Simulation summary

As measured, Si (Fd-3m) has a band gap of 1.12 eV (298 K). GFN1-xTB (tight binding) predicts that 4H-elemental silicon (P63/mmc) has a calculated band gap of 0.55 eV. HSE06@PBE gives GeSO3 (P21/m) a calculated band gap of 4.41 eV. HSE06@PBE gives ordered Ga0.5Al0.5As0.5P0.5 (Cm) (+1.5% [100] uniaxial strain) a calculated band gap of 2.10 eV. When SiO2 (hexagonal, P3121) is measured, the band gap is 8.9 eV (direct). B3LYP gives silicon(IV) oxide (P1) a calculated band gap of 7.70 eV. GW (G₀W₀@PBE) gives WCrSe4 (P-6m2) ([1-100], [0001] shear strain component = +4.5%) a calculated band gap of 0.93 eV. HSE06@PBE predicts that YGa2AlN4 (Pm) has a calculated band gap of 2.96 eV. HSE06@PBE predicts that GaAl2As3 (I-4m2) (+2% uniaxial strain along [001]) has a calculated band gap of 1.99 eV. r2SCAN meta-GGA gives Li3AuO3 (P42/mnm) (lattice fixed to that of Li3CuO3) a calculated band gap of 2.18 eV. TPSS predicts that TlYCdN2 (Pmm2) has a calculated band gap of 0.00 eV. As measured, unstrained GaP0.2As0.8 (alloy, F-43m) has a band gap of 1.62 eV (300 K). DFT (PBE) predicts that ordered GaP0.2As0.8 (I-4) ((001) biaxial strain, ε = -1.5%) has a calculated band gap of 0.50 eV. In the lab, BaZr0.5Ti0.5O3 (alloy, Pm-3m) at ambient pressure shows a band gap of 3.3 eV (diffuse reflectance). PBEsol+D3(BJ) gives ordered BaZr0.5Ti0.5O3 (P4/mmm) (at p = 16 GPa) a calculated band gap of 2.50 eV. DFT (PBEsol) predicts that Fe7Co (Im-3m) (-1% biaxial strain in the (001) plane) has a calculated band gap of 0.00 eV. HSE06@PBE gives a two-dimensional crystal of gallium monotelluride (biaxially strained in plane by +6%) a calculated band gap of 1.30 eV. GW (G₀W₀@PBE) predicts that Ge3SiO8 (R-3) (+2.4% biaxial strain in the (0001) plane) has a calculated band gap of 2.67 eV. r2SCAN meta-GGA predicts that Na2YTe2F (Cmmm) has a calculated band gap of 1.26 eV. r2SCAN meta-GGA predicts that Mg2Cd2ZnHgTe6 (P1) has a calculated band gap of 1.37 eV. Experiment gives unstrained FeSi (B20 cubic chiral, P213) a band gap of 0.06 eV (single crystal, electrical resistivity). DFT (PBE) predicts that B20 iron monosilicide (+2.4% [001] uniaxial strain) (remark: doubtful: the gap is so narrow that the bands may be crossed or inverted) has a calculated band gap of 0.11 eV. In the lab, Si0.5Ge0.5 (alloy, amorphous) shows an optical gap of 1.43 eV (film, hydrogenated a-Si,Ge:H, about 50 at.% Ge, magnetron sputtered, Tauc plot). DFT (PBE) predicts that ordered Si0.5Ge0.5 (P3m1) ((0001) biaxial strain, ε = +1%) has a calculated band gap of 0.35 eV. PBE+D3(BJ) predicts that Ge3Sn3N8 (R-3m) (+2% biaxial strain in the (11-20) plane) has a calculated band gap of 0.31 eV. When unstrained LaRhGe3 (I4mm) is measured, the band gap is 0 eV (a metal, no gap). r2SCAN meta-GGA predicts that LaRhGe3 (I4mm) ((001) biaxial strain, ε = +2%) has a calculated band gap of 0.00 eV. In experiments on GaP0.75As0.25 (alloy, F-43m), the band gap is 2.12 eV (300 K, indirect, single-crystal epitaxial film, optical measurement). DFT (PBEsol) gives ordered GaP0.75As0.25 (Cm) (ε = +3% along [010], all other strain components zero) a calculated band gap of 0.86 eV. HSE06@PBE gives ordered InTe0.25Se0.25S0.5 (Pm) ((001) biaxial strain, ε = -0.75%) a calculated band gap of 0.91 eV. WC predicts that ordered Ge0.2Si0.8C (I-4m2) has a calculated band gap of 1.28 eV. PW91 predicts that HfZr2TiO8 (C222) (+3.6% biaxial strain in the (001) plane, other dimensions held) has a calculated band gap of 2.77 eV.